First-principles data

1. ReNbTe₄ in P6̄m2, no. 187: rev-vdW-DF2 electronic DOS in a window of about ±0.2 eV centered on the Fermi energy 0.820 states/eV per atom
2. Pb3Zr2TiO9 in Pm, -2% biaxial strain in the (001) plane: DFT-PBEsol energy difference ΔE with respect to the unstrained lattice 4.147 meV atom⁻¹, mean in-plane stress σ_∥ (positive = tensile) -2.083 GPa
3. cubic K₂SiF₆ in Fm3̄m, no. 225, under uniaxial strain of +1.6% in the [001] direction: HSE06@PBE calculated band gap 9.39 eV; vs lab value: unstrained K2SiF6 (Fm-3m): optical gap = 9.6 eV (powder, 7.3 K, exciton peak in synchrotron VUV luminescence excitation spectrum)
4. Sn₂In₂Ag in I4/mmm, no. 139, under uniaxial strain of -1% in the [110] direction: DFT (LDA) electronic DOS in a window of about ±0.2 eV centered on the Fermi energy 0.400 states/eV per atom
5. cubic BaSnO3 in Pm-3m: DFT-r2SCAN average electron effective mass 0.19 m0; vs lab value: BaSnO3 (cubic perovskite, Pm-3m): electron mass = 0.36 m_e (film, 7.6e+20 carriers per cm³, heavily n-type doped, nonparabolic band)
6. Al₈Cu₃Ir in C222, no. 21, biaxially strained by -1.5% in the (010) plane: PET-OMAD-S (machine-learned potential) cell volume per atom 14.5 Å^3/atom
7. NiAs-type CrSb, initial symmetry P63/mmc: DFT-r2SCAN electronic DOS in a window of about ±0.4 eV centered on the Fermi energy 0.414 states/eV per atom, spin polarisation near the Fermi level 63.41 %, highest spin moment of any atom 3.327 Bohr magnetons; vs lab value: ordered moment = 2.7 μB (hexagonal, for Cr, neutron diffraction)
8. C15 Al₂Ca in Fd3̄m, no. 227: DFT-r2SCAN electronic DOS in a window of about ±0.2 eV centered on the Fermi energy 0.419 states/eV per atom, VRH shear modulus G 46.75 GPa, E_Hill 111.5 GPa, elastic stiffness c11 122.1 GPa, elastic stiffness c12 29.57 GPa, elastic stiffness c44 47.09 GPa; vs lab value: Young's modulus = 85.5 GPa (nanoindentation), C11 = 97 GPa
9. VNbN₂ in Imm2, no. 44: DFT-PBEsol electronic DOS in a window of about ±0.4 eV centered on the Fermi energy 0.184 states/eV per atom, ΔE relative to the Pmm2 configuration -16.79 meV atom⁻¹
10. Sn₄PbS₅ in I4/mmm, no. 139, biaxially strained by +0.8% in the (001) plane: WC cell volume per atom 24.9 Å^3/atom
11. AlGaSb₂ in P3m1, no. 156, -4.5% biaxial strain in (112̄0), no Poisson relaxation: DFT (LDA) energy difference ΔE with respect to the unstrained lattice 53.91 meV atom⁻¹, mean in-plane stress σ_∥ (positive = tensile) -7.403 GPa
12. TiSeTe in P6₃mc, no. 186: PBE+D3(BJ) density ρ 5.929 g/cc, ⟨d_NN⟩ 2.624 Å, length of lattice vector a 3.554 Å, cell parameter along the c axis 13.03 Å, Ti-site bond length averaged over the 6 nearest neighbours 2.669 Å; vs lab value: TiSeTe (CdI2 type, P-3m1): density = 5.79 g/cm³ (X-ray diffraction)
13. α-SnO in P4/nmm, no. 129, biaxially strained by +2.4% in the (001) plane: PBE+D3(BJ) energy difference ΔE with respect to the unstrained lattice 9.311 meV atom⁻¹, mean in-plane stress σ_∥ (positive = tensile) 3.644 GPa
14. SnGeSi₆ in R3m, no. 160: AM05 (remark: without LO-TO splitting) ω_max(Γ) 481 cm^-1
15. Nb₅Ta₂C₇ in C2/m, no. 12, C2/m atomic arrangement with 33% mixed pairs: DFT-PBEsol length of lattice vector a 10.43 Å, cell length b 3.140 Å, cell parameter along the c axis 9.442 Å, density ρ 9.825 g/cc, ⟨d_NN⟩ 2.215 Å, β angle of the conventional unit cell 95.67 degrees
16. AlCoMoTi in Pmmm, no. 47, biaxially strained by -3% in the (010) plane: r2SCAN+rVV10 cell volume per atom 13.3 Å^3/atom
17. TiCoPr₂O₆ in Fm3̄m, no. 225: DFT-PBEsol length of lattice vector a 7.597 Å, density ρ 7.341 g/cc, ⟨d_NN⟩ 2.045 Å
18. FePtPdNi in Pmmm: PET-OMat-S (machine-learned potential) B_0 141 GPa
19. GeSiO₄ in P4̄2₁m, no. 113, biaxially strained by -1% in the (001) plane: DFT-PBEsol average electron effective mass 0.35 m0
20. In2Ga2SbAs3 in Pm: MACE-MPA-0+D3(BJ) (machine-learned potential) B_0 57 GPa
21. Zn₃CdS₄ in P3m1, no. 156: PW91 calculated minimum direct band gap 1.614 eV; vs lab value: Cd0.25Zn0.75S (alloy, P63mc): band gap = 3.2 eV (film, optical absorption)
22. ZrTe₂ in P3̄m1, no. 164: DFT (LDA) (remark: without LO-TO splitting) ω_max(Γ) 223 cm^-1
23. Au₂InSb₃ in Imm2, no. 44: revPBE+D3(BJ) electronic DOS in a window of about ±0.2 eV centered on the Fermi energy 0.438 states/eV per atom
24. Hg₂CdSeTe₂ in P3m1, no. 156, +1.8% shear, axes [11̄00] and [112̄0]: DFT-PBE (remark: without LO-TO splitting) ω_max(Γ) 148 cm^-1
25. ScGaN₂ in P4̄m2, no. 115: PBE0 calculated minimum direct band gap 4.775 eV
26. CuLiO in Cmme, no. 67: DFT-r2SCAN calculated minimum direct band gap 1.561 eV
27. As₂O₅ in Fdd2, no. 43, biaxially strained by +1.2% in the (100) plane: DFT-PBEsol length of lattice vector a 8.538 Å, cell length b 17.96 Å, cell parameter along the c axis 5.734 Å, density ρ 3.473 g/cc, ⟨d_NN⟩ 1.684 Å, minimum first-shell distance around As 1.624 Å; vs lab value: unstrained As2O5 (amorphous): density = 4.32 g/cm³ (298 K)
28. Mn₂STe in Pm, no. 6, +1.5% strain along the [100] axis, no transverse cell relaxation: DFT-PBE highest spin moment of any atom 3.806 Bohr magnetons, energy difference ΔE with respect to the unstrained lattice 1.120 meV atom⁻¹, longitudinal stress in uniaxial tension (+) or compression (−) 0.942 GPa
29. In4Ga3P6As in Cm: DFT-PBEsol harmonic mean of the directional hole effective masses 0.133 m0
30. Mo₄S₅Se₃ in P3m1, no. 156, biaxially strained by -1% in the (0001) plane: PBE+D3(BJ) length of lattice vector a 3.163 Å, cell parameter along the c axis 24.75 Å, density ρ 6.047 g/cc, ⟨d_NN⟩ 2.436 Å, minimum first-shell distance around Mo 2.394 Å, maximum first-shell Mo–neighbour separation r_max 2.514 Å
31. ReMoS₄ in P6̄m2, no. 187, at p = 1 GPa: DFT (LDA) calculated band gap 0.00 eV
32. MgZnSe2 in P63mc: PBEsol+D3(BJ) (remark: without LO-TO splitting) ω_max(Γ) 347 cm^-1